CsBiNb2O7 [P4/mmm] / MACE-MPA-0 (machine-learned potential) / lowest zone-center optical phonon frequency (negative if imaginary) -202.0 cm^-1
Ge2NCl, 2D sheet, isotropic in-plane strain of +2% / HSE06@PBE / calculated minimum direct band gap 1.855 eV
ThPd4Al8 [I4/mmm] / GGA-PBEsol / C33 249.6 GPa / C44 64.06 GPa / isotropic Poisson ratio (VRH) 0.267 / longitudinal wave velocity of the polycrystalline aggregate 5.846 km s⁻¹ / speed of sound (shear waves, polycrystal) 3.296 km s⁻¹ / Debye temperature (elastic) 431.2 K
aluminum antimonide / PBE+D3(BJ) (remark: without LO-TO splitting) / highest Γ-point phonon frequency 317 cm^-1 [observed: highest zone-centre phonon = 319 cm⁻¹ (infrared reststrahlen reflectivity)]